DFT results

Ti3O(PO4)3 (P2_1/m) was studied in r2SCAN+U, where its cell volume per atom equals 13 Å³ per atom.

intermetallic Mg3Pd (P6_3/mmc) was studied in r2SCAN, where its cell volume per atom equals 19 Å³ per atom. In experiments on Mg3Pd (P63cm), the volume is 19.39 Å³/atom (293 K, diffraction).

Ti5VC6 (C2/m) was studied in r2SCAN, where its cell volume per atom equals 10 Å³ per atom.

BeZnSi2P4 (I-42m) was studied in r2SCAN, where its cell volume per atom equals 18 Å³ per atom.

rocksalt PbPo was studied in r2SCAN+rVV10, where its cell volume per atom equals 36 Å³ per atom. Experiment gives PbPo (Fm-3m) a volume of 35.77 Å³/atom (diffraction).

Within r2SCAN+rVV10, silver aluminum tin selenide (AgAlSnSe4) (I-4) is found to have a cell volume per atom of 27 Å³ per atom.

Fe8Co2Ge (C2/m) was studied in r2SCAN, where its cell volume per atom equals 12 Å³ per atom.

barium yttrium zinc oxide (BaY2ZnO5) (Pnma) was studied in r2SCAN, where its cell volume per atom equals 14 Å³ per atom. Measurements on it find a volume of 13.81 Å³/atom (diffraction).